{"formula": "Zn₅S₄Te", "sg": "#119", "xc": "PBE0-1/3", "calculated band gap [eV]": 3.21}
{"formula": "BaPt", "sg": "#194", "xc": "WC", "calculated band gap [eV]": 0.00}
{"formula": "B-tantalum pentoxide", "case": "pressure: 3 GPa", "xc": "optB86b-vdW", "calculated band gap [eV]": 3.27, "measured": "Ta2O5 (phase not stated) at ambient pressure: band gap 4.2 eV (300 K)"}
{"formula": "Zn₃VNb₂Ti₆", "sg": "#65", "case": "(001)-plane biaxial strain: -1.2%", "xc": "r2SCAN meta-GGA", "calculated band gap [eV]": 0.00}
{"formula": "zinc-blende beryllium selenide", "xc": "r2SCAN meta-GGA", "calculated band gap [eV]": 3.13, "measured": "band gap 4.2 eV"}
{"formula": "Ba2Cu3O5", "sg": "Cmmm", "xc": "HSE06 hybrid DFT", "calculated band gap [eV]": 0.00}
{"formula": "Cu₂Zr₂GeSiSb₂", "sg": "#115", "xc": "DFT-LDA", "calculated band gap [eV]": 0.00}
{"formula": "alumina", "sg": "#194", "case": "in the Ga₂O₃ lattice", "xc": "r²SCAN0", "calculated band gap [eV]": 6.25, "measured": "unstrained Al2O3 (R-3c): band gap 9.6 eV (XPS valence edge plus core-level electron energy loss onset)"}
{"formula": "BaGaBO3F2", "sg": "P63/m", "xc": "DFT-LDA", "calculated band gap [eV]": 5.17}
{"formula": "AgAuZrMg", "sg": "#216", "xc": "HSE06 hybrid DFT", "calculated band gap [eV]": 0.00}
{"formula": "frankdicksonite (barium fluoride)", "case": "(110)-plane biaxial strain: -1.6%", "xc": "HSE06 hybrid DFT", "calculated band gap [eV]": 8.83, "measured": "unstrained BaF2 (Fm-3m): band gap 10.5 eV"}
{"formula": "Li₂PdY₃", "sg": "#123", "xc": "BEEF-vdW", "calculated band gap [eV]": 0.00}